Sr2CdP2 (space group Cmc21) by HSE06 => calculated energy band gap 1.66 eV
PSe15V16 (space group Cm) by HSE06 => calculated energy band gap 0.44 eV
HfIr3 (space group Pm-3m) by r²SCAN => calculated energy band gap 0.00 eV
CuNbO3 (space group C2/m) by HSE06 => calculated energy band gap 2.37 eV [observed: band gap = 2.0 eV]
La3CuSiS7 (space group P63) by HSE06 => calculated energy band gap 2.65 eV
As2CuK5 (space group P6_3/mmc) by HSE06 => calculated energy band gap 1.00 eV
GeMgO6Te (space group P-31c) by HSE06 => calculated energy band gap 4.73 eV
Ho6O12Os (space group R-3) by HSE06 (remark: 4f levels left out) => calculated energy band gap 1.35 eV